formula & symmetry & case & experiment & functional & result \\
\hline
ZrSnS$_4$ & Imma & - & - & LDA & cell parameter a 7.196 Å; b lattice parameter 7.216 Å; unit-cell parameter c 10.34 Å; ρ 4.185 g/cm^3; mean nearest-neighbor separation 2.535 Å; shortest interatomic contact 2.532 Å \\
Hf$_3$Zr$_3$N$_4$ & Cm & - & - & PBEsol & cell parameter a 15.64 Å; b lattice parameter 3.213 Å; unit-cell parameter c 5.565 Å; cell angle beta (conventional cell) 96.84 ° \\
ScH$_2$Cl & P6/mmm & - & - & PBE & cell parameter a 3.567 Å; unit-cell parameter c 4.951 Å; ρ 2.508 g/cm^3; mean nearest-neighbor separation 2.164 Å; shortest interatomic contact 2.060 Å \\
Cr$_2$AlB$_2$ & Cmmm & under +1% of biaxial strain in the (100) plane (on the ordered crystal's own axes) & Cr2AlB2 (Cmmm): a = 2.939, b = 11.06, c = 2.971 Å (powder X-ray diffraction, on the paper's own axes) & PBEsol & cell parameter a 2.891 Å; b lattice parameter 11.09 Å; unit-cell parameter c 2.930 Å \\
Cr$_2$F$_3$Cl$_3$ & R3 & - & - & rev-vdW-DF2 & cell parameter a 5.600 Å; unit-cell parameter c 15.37 Å; ρ 3.191 g/cm^3; mean nearest-neighbor separation 2.103 Å; mean interlayer spacing ⟨d⟩ 5.122 Å \\
MgCdS$_2$ & R3m & As incorporated on the S sublattice (next to 3 Cd and 1 Mg), 1 in 14 & - & PBE & cell parameter a 4.109 Å; unit-cell parameter c 20.35 Å; average nearest-neighbor distance at the 4-coordinate dopant site 2.609 Å; ΔV$_{atom}$/V$_{atom}$ 1.051 % \\
Hf$_3$WAl$_2$C$_2$ & P3m1 & Si incorporated on the C sublattice (next to 3 Hf and 3 W), 25% Si & - & r2SCAN & cell parameter a 3.200 Å; unit-cell parameter c 14.60 Å; average nearest-neighbor distance at the 6-coordinate dopant site 2.600 Å; ΔV$_{atom}$/V$_{atom}$ 4.439 % \\
Ti$_2$TaAl$_5$ & P4/mmm & - & - & PBEsol & cell parameter a 3.908 Å; unit-cell parameter c 8.256 Å \\
Ti$_2$Ga & P6$_3$/mmc & - & a = 4.51 Å (NiAs type) & PBE & cell parameter a 4.527 Å; unit-cell parameter c 5.468 Å \\
Hf$_3$Nb$_2$C$_5$ & C2/m & S incorporated on the C sublattice (site 3 of 3), 1 in 15 & - & r2SCAN & cell parameter a 5.658 Å; b lattice parameter 3.266 Å; unit-cell parameter c 13.46 Å; average nearest-neighbor distance at the 6-coordinate dopant site 2.512 Å; ΔV$_{atom}$/V$_{atom}$ 3.082 % \\
MnPdGe & P-62m & - & a = 6.645 Å & PBEsol & cell parameter a 6.996 Å; unit-cell parameter c 3.027 Å; ρ 9.085 g/cm^3; mean nearest-neighbor separation 2.546 Å; shortest interatomic contact 2.489 Å \\
Bi$_5$SbTe$_9$ & - & sheet & - & r2SCAN & cell parameter a 4.382 Å; b lattice parameter 22.81 Å; mean nearest-neighbor separation 3.080 Å; vertical height h between the lowest and highest atoms 7.548 Å; average distance between Te and its 3 nearest neighbours 3.117 Å \\